Simulation summary

With SevenNet-0 (machine-learned potential), we obtain for Ga2AlLaO6 (R-3, #148) a volume of 13 Å3/atom.
With DFT (PBEsol), we obtain for BaSrSn2N4 (I-4) (+1% uniaxial strain along [110], other dimensions held) (remark: doubtful) an average high-frequency dielectric constant of 6.858 and a n∞ (orientational average) of 2.619.
Calculations on BaAu2P2 (P21/m) with hybrid DFT (HSE06) yield an E_f of -0.5 eV atom⁻¹.
With DFT (PBEsol), we obtain for TlIn2RbSe4 (P-6m2, #187) (remark: doubtful) an average high-frequency dielectric constant of 9.476 and a n∞ (orientational average) of 3.078.
With PBE0+SOC, we obtain for half-Heusler IrNbGe a ν_VRH of 0.312, a polycrystalline longitudinal sound velocity of 5.499 km/s, a transverse acoustic velocity vT in polycrystalline form of 2.875 km/s and a Debye characteristic temperature from elastic data of 367.6 K.
With PET-OMat-S+D3(BJ) (machine-learned potential), we obtain for 3R β-CuCNS a volume of 17 Å3/atom. Measurements on CuCNS (Pbca) find a volume of 16.53 Å³/atom (diffraction).
Calculations on GaZnLa (Ima2, #46) with MACE-MPA-0 (machine-learned potential) (remark: without LO-TO splitting) yield a highest Γ-point phonon frequency of 179 cm^-1.
Calculations on GaVF6 (R-3, #148) (in the unit cell of NiGaF6) with DFT (PBEsol) (remark: without LO-TO splitting) yield a highest Γ-point phonon frequency of 633 cm^-1.
Calculations on Sr2ScNbO6 (C2/m) with r2SCAN+D3(BJ) (remark: doubtful: it includes the strain energy of another functional's geometry) yield an E_f of -3.5 eV atom⁻¹.
Calculations on ZnCsAs (P4/nmm, #129) with BEEF-vdW yield a G_VRH of 11.91 GPa, a Hill-averaged Young's modulus of 28.71 GPa, an elastic constant C11 of 44.12 GPa, an elastic constant C12 of 11.43 GPa, an elastic constant C13 of 9.40 GPa and an elastic constant C33 of 15.81 GPa.
Calculations on AuRb2Cl (R-3m, #166) with hybrid DFT (HSE06) yield a volume of 41 Å3/atom.
Calculations on Na2PdO2 (R-3m) with DFT (PBEsol) yield a density of electronic states g(E) within roughly 0.2 eV on either side of the Fermi level of 0.544 states/eV per atom.
Calculations on LiV3 (Cmmm, #65) with SCAN (remark: doubtful: it includes the strain energy of another functional's geometry) yield an E_f of 0.2 eV atom⁻¹.
Calculations on B19 WIr (Pmma) (-0.8% biaxial strain in the (001) plane) with DFT (r2SCAN) (remark: without LO-TO splitting) yield a highest Γ-point phonon frequency of 190 cm^-1.
With hybrid DFT (HSE06), we obtain for ordered Cs0.5Li2.5Bi (P3m1, #156) a calculated Eg (direct) of 0.311 eV.
Calculations on RuLaGe3 (I4mm, #107) with DFT (r2SCAN) yield a (ρλ)_c of 12.58 10⁻¹⁶ Ω m².
With B3LYP, we obtain for ScIn2AlN4 (P2/m) a calculated Eg (direct) of 3.041 eV.
With optB86b-vdW, we obtain for Ir3Rb2CsS6 (Cm, #8) ((001) biaxial strain, ε = -2%) a calculated band gap of 1.2 eV.
Calculations on BaSeS (Cmcm, #63) with r2SCAN+D3(BJ) yield a me* of 0.57 m0.
Calculations on Pd2MgAs (Fm-3m, #225) with PET-OMAD-S (machine-learned potential) yield an incompressibility of 122 GPa.
Calculations on Ti4O5 (I4/m, #87) with hybrid DFT (HSE06) yield an E_f of -2.8 eV atom⁻¹.
With DFT (r2SCAN), we obtain for MoNb (Amm2, #38) an electrical resistivity at 300 K of 6 μΩ cm.
With hybrid DFT (HSE06), we obtain for In6CdZn2Y3 (C2/m, #12) a density of electronic states g(E) within roughly 0.4 eV on either side of the Fermi level of 0.298 states/eV per atom, a max. Γ phonon freq. (computed cell) of 186.3 cm^-1 and an alloy formation enthalpy from the P4/mmm parent compounds YZnIn2 and YCdIn2 of 2.822 meV atom⁻¹.
Calculations on PdMoNbZr (F-43m, #216) with hybrid DFT (HSE06) yield a calculated band gap of 0.0 eV.